DFT (r2SCAN) run on Sc₄InGa₃ (space group Pmm2) finished: average volume per atom = 21.0 A^3/atom
r2SCAN+rVV10 run on SnIr₂Se₅ (space group P2/m) finished: average volume per atom = 22.3 A^3/atom
r2SCAN+rVV10 run on FrK₂Sb (space group Fm3̄m) finished: average volume per atom = 40.1 A^3/atom
DFT (r2SCAN) run on Ta₂GaN (space group P6₃/mmc) finished: average volume per atom = 13.6 A^3/atom
DFT (r2SCAN) run on LiAg(NO₃)₂ (space group C2/c) finished: average volume per atom = 11.6 A^3/atom
r2SCAN+U run on TlFeAlF6 (space group C2) finished: average volume per atom = 16.0 A^3/atom
DFT (r2SCAN) run on WO2(TeO3) (space group Cc) finished: average volume per atom = 14.1 A^3/atom
DFT (r2SCAN) run on Ba₃AcIr₂O₉ (space group P6₃/mmc) finished: average volume per atom = 16.0 A^3/atom
DFT (r2SCAN) run on Ba₃CaPt₂O₉ (space group C2/c) finished: average volume per atom = 15.0 A^3/atom
DFT (r2SCAN) run on Nb2Mo4Si5 (space group Ibam) finished: average volume per atom = 14.6 A^3/atom
DFT (r2SCAN) run on Y2Zn5Ga3 (space group P-4m2) finished: average volume per atom = 17.9 A^3/atom
DFT (r2SCAN) run on LaTi₂Rh₂ (space group I4/mmm) finished: average volume per atom = 19.9 A^3/atom
DFT (r2SCAN) run on CuAl (space group P4/nmm) finished: average volume per atom = 13.3 A^3/atom; vs experiment: CuAl (C2/m): volume = 14.03 Å³/atom (diffraction)
DFT (r2SCAN) run on Na₉O₂Br₃ (space group P3̄m1) finished: average volume per atom = 21.8 A^3/atom
DFT (r2SCAN) run on CaYIr₆B₄ (space group Pmmm) finished: average volume per atom = 13.3 A^3/atom
r2SCAN+rVV10 run on C₄H₁₂Cl₂CoN₂₀ (space group P4nc) finished: average volume per atom = 9.6 A^3/atom; vs experiment: volume = 10.23 Å³/atom (153 K, diffraction)
DFT (r2SCAN) run on Sr₃CaZn₄ (space group P4/mmm) finished: average volume per atom = 28.1 A^3/atom
r2SCAN+U run on SrCr₁₀O₁₅ (space group Cmce) finished: average volume per atom = 10.5 A^3/atom; vs experiment: volume = 10.18 Å³/atom (diffraction)
DFT (r2SCAN) run on CuVO₃ (space group Cm) finished: average volume per atom = 14.6 A^3/atom
DFT (r2SCAN) run on CaPtCuGa₂ (space group I4̄m2) finished: average volume per atom = 18.2 A^3/atom
DFT (r2SCAN) run on Ba₃RhZn₃ (space group C2/m) finished: average volume per atom = 30.3 A^3/atom
DFT (r2SCAN) run on Fe₄Ni₁₅Sb (space group P4/mmm) finished: average volume per atom = 11.2 A^3/atom
DFT (r2SCAN) run on Ba₃Ni₂Zn (space group Pnma) finished: average volume per atom = 30.9 A^3/atom
DFT (r2SCAN) run on ZrNb₂ (space group P6₃/mmc) finished: average volume per atom = 20.0 A^3/atom
DFT (r2SCAN) run on Na2NpO4 (space group Pbam) finished: average volume per atom = 13.6 A^3/atom
r2SCAN+U run on SrV₂O₄ (space group Pmmn) finished: average volume per atom = 12.9 A^3/atom
DFT (r2SCAN) run on MnAsSe (space group Pmn2₁) finished: average volume per atom = 20.5 A^3/atom
DFT (r2SCAN) run on ScIr₂B₂ (space group I4/mmm) finished: average volume per atom = 12.3 A^3/atom
DFT (r2SCAN) run on Cu5Ga4 (space group P-1) finished: average volume per atom = 13.1 A^3/atom
r2SCAN+U run on BaSr7Mn2Ti6O24 (space group Amm2) finished: average volume per atom = 11.8 A^3/atom
DFT (r2SCAN) run on Li₃SmAs₂ (space group P3̄m1) finished: average volume per atom = 18.0 A^3/atom
DFT (r2SCAN) run on LaRhIn (space group P21/m) finished: average volume per atom = 23.2 A^3/atom